DFT results

According to r2SCAN+D4, wurtzite AlAs has a cell volume per atom of 22.7 Å3/atom. When AlAs (F-43m) is measured, the volume is 22.67 Å³/atom (diffraction).

According to DFT (PBE), ordered CdS₀.₂Se₀.₄Te₀.₄ (space group R3m) ((0001) plane strained biaxially by -3%) has a cell volume per atom of 30.4 Å3/atom.

According to rev-vdW-DF2, Ge1 Mg3 O4 (space group Cm) has a cell volume per atom of 10.9 Å3/atom.

At the SevenNet-l3i5 (machine-learned potential) level, I2 Sr1 Zr1 (space group P3̄m1) shows a cell volume per atom of 30.0 Å3/atom.

At the MACE-MPA-0 (machine-learned potential) level, C15 HfNi₂ (space group Fd3̄m) shows a cell volume per atom of 13.9 Å3/atom. When it is measured, the volume is 13.72 Å³/atom (diffraction).

According to DFT (r2SCAN), Al2 Co1 Ni1 (space group P2₁) (pressure: 6 GPa) has a cell volume per atom of 11.5 Å3/atom.

At the DFT (PBEsol) level, hexagonal-diamond Ge (space group P6₃/mmc) shows a cell volume per atom of 22.8 Å3/atom. Experimentally, Ge (Fd-3m) has a volume of 22.63 Å³/atom (diffraction).

At the MACE-MPA-0 (machine-learned potential) level, Ag1 In1 (space group P6̄m2) shows a cell volume per atom of 21.2 Å3/atom.

According to MACE-MPA-0 (machine-learned potential), Co1 Fe3 (space group Cmmm) has a cell volume per atom of 11.7 Å3/atom.

At the PET-OMat-S+D3(BJ) (machine-learned potential) level, Pt1 S4 Zr1 (space group P2/m) (uniaxially strained by -3% along [010]) shows a cell volume per atom of 19.7 Å3/atom.

At the DFT (PBE) level, ordered Cs₀.₅Rb₀.₅SnBr₃ (space group P4/mmm) ((100) plane strained biaxially by +3%) shows a cell volume per atom of 43.1 Å3/atom.

According to PET-MAD-S 1.6 (machine-learned potential), Cu2InGaO4 (space group P2/m) has a cell volume per atom of 12.2 Å3/atom.